HSEsol run on Sr2GeSe4 [Ama2, No. 40] finished: calculated Eg = 2.70 eV; vs observed: band gap 2.0 eV (optical)
GGA-PBE run on PbVZr6 [Pm-3, No. 200] finished: magnetic moment = 0.00 μB/atom
r2SCAN+U run on LaCoO3 [R-3c] finished: calculated density = 7.05 g/cm^3; vs observed: density 7280 kg/m³ (298 K, theoretical density from lattice constants)
r2SCAN+U+rVV10 run on Fe2CsCl7 [I4/mmm, No. 139] finished: maximum atomic magnetic moment μ_max = 3.85 Bohr magnetons, spontaneous magnetization = 0.00 T, E(lowest non-FM order) − E(FM) = -141 meV per magnetic atom
r2SCAN meta-GGA run on Y2Rh3Sn5 [Cmc21] finished: E_form = -0.76 eV atom⁻¹
GGA-PBEsol run on TlPtPa [F-43m, No. 216] finished: calculated Eg = 0.00 eV
r2SCAN+U run on MnCaNaO4 [Imma, No. 74] finished: calculated density = 3.44 g/cm^3, E_hull (compound itself excluded from the hull) = 143 meV atom⁻¹
r2SCAN+rVV10 run on orthorhombic CrI2 finished: E_form = -0.59 eV atom⁻¹; vs observed: formation enthalpy -159 kJ/mol (orthorhombic)
r2SCAN meta-GGA run on PtCd [P4/mmm] finished: volume = 17.0 Å³/atom
HSE06 hybrid DFT run on PtSbTe [P2_13, No. 198] finished: calculated Eg = 0.00 eV
r2SCAN meta-GGA run on Co2Al3V5O20 [Cmcm], element: Li finished: mean potential for lithium intercalation = 3.04 V, specific capacity Q at full Li insertion = 34 mAh/g
HSE06 hybrid DFT run on GaTeCl7 [P3, No. 143] finished: calculated minimum vertical gap between the valence and conduction bands = 4.23 eV
r2SCAN+U+rVV10 run on CrGeF7 [Imma, No. 74] finished: volume = 12.7 Å³/atom
r2SCAN with spin-orbit coupling, self-consistent run on Fe2BiTlO5 [P4/mmm, No. 123] finished: MAE per unit volume K in r2SCAN with self-consistent spin-orbit coupling = -1.41 MJ/m³, MAE per magnetic atom (r2SCAN, self-consistent) = -0.527 meV
r2SCAN meta-GGA run on PtRhKSb2 [P4/nmm, No. 129] finished: volume = 25.6 Å³/atom
r2SCAN+U run on MnTl2F6 [Fm-3m, No. 225] finished: E_form = -2.40 eV atom⁻¹
r2SCAN meta-GGA run on MoNaSe2 [P-1, No. 2] finished: magnetic moment = 0.00 μB/atom
r2SCAN meta-GGA run on Pd4Os3Re5 [R3m, No. 160] finished: volume = 14.6 Å³/atom
r2SCAN meta-GGA run on CoAsTe [P2_12_12_1, No. 19] finished: volume = 18.4 Å³/atom
GGA-PBEsol run on Zn3MgTe4 [P-4m2, No. 115] finished: PBEsol temperature derivative of pressure at constant volume and 300 K = 1.02 MPa/K
HSEsol run on GaNaTeSe [I2_12_12_1, No. 24] finished: calculated Eg = 2.54 eV
r2SCAN+U+rVV10 run on CoAgRb2Cl6 [C2/m, No. 12] finished: volume = 25.9 Å³/atom
r2SCAN+rVV10 run on LuWN3 [C2/c] finished: volume = 13.9 Å³/atom
r2SCAN+rVV10 run on Au2TlRbBr6 [P2_1/m, No. 11] finished: bulk modulus B = 19 GPa